DFT results

* Rb4SSe (P4/mmm, No. 123), under biaxial strain of +1% in the (001) plane, other dimensions fixed: HSE03+SOC (remark: without LO-TO splitting) highest-frequency Γ mode without LO–TO splitting 150 1/cm
* Li3Zn (I4/mmm, No. 139): PET-OMAD-S (machine-learned potential) (remark: without LO-TO splitting) highest-frequency Γ mode without LO–TO splitting 396 1/cm
* CsKTiF6 (P312, No. 149), constrained to the CsKZrF6 lattice: DFT-PBEsol (remark: without LO-TO splitting) highest-frequency Γ mode without LO–TO splitting 568 1/cm
* NaBaP (P-62m): PET-OMAD-S (machine-learned potential) (remark: without LO-TO splitting) highest-frequency Γ mode without LO–TO splitting 200 1/cm
* In2Al2GaSb4As (Imm2, No. 44): SevenNet-l3i5 (machine-learned potential) (remark: without LO-TO splitting) highest-frequency Γ mode without LO–TO splitting 282 1/cm
* MgHg3RhNi (C2/m, No. 12), under 12 GPa: DFT-HSE06 (remark: without LO-TO splitting) highest-frequency Γ mode without LO–TO splitting 368 1/cm
* Sb2Al2PAs3 (R3m): DFT (LDA) (remark: without LO-TO splitting) highest-frequency Γ mode without LO–TO splitting 376 1/cm
* GaAlAsBi (R3m, No. 160): PET-OMat-S (machine-learned potential) (remark: without LO-TO splitting) highest-frequency Γ mode without LO–TO splitting 336 1/cm
* CsBrF6 (R-3m, No. 166), constrained to the CsClF6 lattice: DFT-PBEsol (remark: without LO-TO splitting) highest-frequency Γ mode without LO–TO splitting 558 1/cm [experiment: unstrained CsBrF6 (R-3): highest zone-centre phonon 562 cm⁻¹ (powder, Raman)]
* PbSe (P21/m), at 1.5 GPa: DFT (LDA) (remark: without LO-TO splitting) highest-frequency Γ mode without LO–TO splitting 162 1/cm
* CuAl2PSe2 (I-4m2, No. 119): DFT-r2SCAN (remark: without LO-TO splitting) highest-frequency Γ mode without LO–TO splitting 439 1/cm
* Cu3Si4 (I4/mmm): PET-OMat-S (machine-learned potential) (remark: without LO-TO splitting) highest-frequency Γ mode without LO–TO splitting 359 1/cm
* Ba4BiAsO8 (Cmmm, No. 65), uniaxial strain ∥ [100]: +1.5%, transverse dimensions constant: DFT-PBEsol (remark: without LO-TO splitting) highest-frequency Γ mode without LO–TO splitting 630 1/cm
* zinc-blende CdTe (F-43m), +3% uniaxial strain along [001]: DFT-PBEsol (remark: without LO-TO splitting) highest-frequency Γ mode without LO–TO splitting 142 1/cm [experiment: unstrained CdTe (F-43m): highest zone-centre phonon 141 cm⁻¹ (Raman scattering)]
* HgPb3Se3Te (R3m, No. 160): GFN1-xTB (tight binding) (remark: without LO-TO splitting) highest-frequency Γ mode without LO–TO splitting 194 1/cm
* MgZn3Se2Te2 (P3m1, No. 156), biaxially strained by -3.6% in the (0001) plane: vdW-DF-cx (remark: without LO-TO splitting) highest-frequency Γ mode without LO–TO splitting 322 1/cm